First-principles data

Within DFT-r2SCAN, TiGeSi (P2/c) is found to have a N(E) within ~0.4 eV of EF of 0.330 states/eV per atom.

A Vac_W^{×} center (next to 4 Nb and 4 W) in Nb2W3 (I4/mmm) (25 atoms/cell) was studied in DFT (LDA), where its N(E) within ~0.4 eV of EF equals 0.686 states/eV per atom.

Within DFT (LDA), a neutral Ge-on-Si antisite (next to 1 C) in Si2CGe (R3m) (28-atom cell) is found to have a N(E) within ~0.4 eV of EF of 0.117 states/eV per atom.

A Vac_C^{×} center (site 1 of 2) in tantalum carbide (P6_3mc) (32 atoms/cell) was studied in r2SCAN+rVV10, where its N(E) within ~0.4 eV of EF equals 0.368 states/eV per atom.

Within SCAN, HfPtSi2 (Pmc2_1) is found to have a N(E) within ~0.4 eV of EF of 0.442 states/eV per atom.

Sn substituting for W in NbWCN (P3m1) (1 in 9) was studied in DFT-r2SCAN, where its N(E) within ~0.4 eV of EF equals 0.311 states/eV per atom.

A Mo_Mn center in Al2GeMn2Pb (P4mm) (25% Mo substitution) was studied in DFT-PBEsol, where its N(E) within ~0.4 eV of EF equals 0.522 states/eV per atom, its spin polarization around the Fermi energy equals -10.53 %, its total spin magnetic moment of the cell equals 7.242 μ_B and its maximum site-projected spin moment equals 2.357 μ_B.

An As_Se center (site 1 of 3) in MoNbSSe3 (P3m1) (1 of 12 replaced) was studied in PBE+D3(BJ) (remark: doubtful), where its N(E) within ~0.4 eV of EF equals 0.542 states/eV per atom.

Within DFT-r2SCAN, NbWSe4 (P-6m2) is found to have a N(E) within ~0.4 eV of EF of 0.377 states/eV per atom.

Within rSCAN, TiNi3-type ThPd3 (P63/mmc) is found to have a N(E) within ~0.4 eV of EF of 0.211 states/eV per atom.

Within rev-vdW-DF2, an Al_Sn center in S2Se2SnTi (P2/m) (1 of 4 replaced) is found to have a N(E) within ~0.4 eV of EF of 0.320 states/eV per atom.

Ti5NbN6 (C2/m) was studied in DFT-PBEsol, where its N(E) within ~0.4 eV of EF equals 0.410 states/eV per atom.

Within r2SCAN+rVV10, C4SiTa3 (P-43m) is found to have a N(E) within ~0.4 eV of EF of 0.494 states/eV per atom.

Mg substituting for Bi in NaYBi (I4/mmm) (10% Mg) was studied in DFT-PBEsol, where its N(E) within ~0.4 eV of EF equals 0.544 states/eV per atom.

Within DFT-PBE, AsIn4NP2 (P-42m) (remark: doubtful) is found to have a N(E) within ~0.4 eV of EF of 0.075 states/eV per atom.

O6RuSr2Zr (I4/m) was studied in DFT-PBEsol, where its N(E) within ~0.4 eV of EF equals 0.290 states/eV per atom, its spin polarization around the Fermi energy equals -69.03 % and its maximum site-projected spin moment equals 1.063 μ_B.

Cu2Mg (Fd-3m) was studied in DFT-PBEsol, where its N(E) within ~0.4 eV of EF equals 0.372 states/eV per atom.

Ga2N5SbScY (Imm2) was studied in DFT-PBE, where its N(E) within ~0.4 eV of EF equals 0.197 states/eV per atom.

Cu4O3 (I41/amd) was studied in DFT-r2SCAN, where its N(E) within ~0.4 eV of EF equals 0.199 states/eV per atom, its spin polarization around the Fermi energy equals -14.65 % and its maximum site-projected spin moment equals 0.583 μ_B. In experiments on it, the ordered moment is 0.46 μB (for Cu, on Cu²⁺, the only magnetic site, by neutron diffraction, on a natural single crystal).

A Rh_Ni^{×} center in AsNiRh (P4/nmm) (24 atoms/cell) was studied in DFT-PBEsol (remark: doubtful), where its N(E) within ~0.4 eV of EF equals 0.299 states/eV per atom.

A neutral Ta vacancy (16-fold site) in TaWCSi (P-1) (under +1.2% of biaxial strain in the (001) plane (on the ordered crystal's own axes), 24-atom cell) was studied in PW91, where its N(E) within ~0.4 eV of EF equals 0.398 states/eV per atom.

A Si_i^{×} center in Co4NiSi10 (C2/m) (45 atoms/cell) was studied in DFT (LDA), where its N(E) within ~0.4 eV of EF equals 0.234 states/eV per atom.

Within DFT (LDA), a Nb_Ta^{×} center in N2NbTa (P-6m2) (36 atoms/cell) is found to have a N(E) within ~0.4 eV of EF of 0.099 states/eV per atom.

A neutral Co vacancy (site 1 of 2) in RhCoNiAl3 (Immm) (24-atom cell) was studied in DFT-PBEsol, where its N(E) within ~0.4 eV of EF equals 0.469 states/eV per atom, its total spin magnetic moment of the cell equals 0.001 μ_B and its maximum site-projected spin moment equals 0.000 μ_B.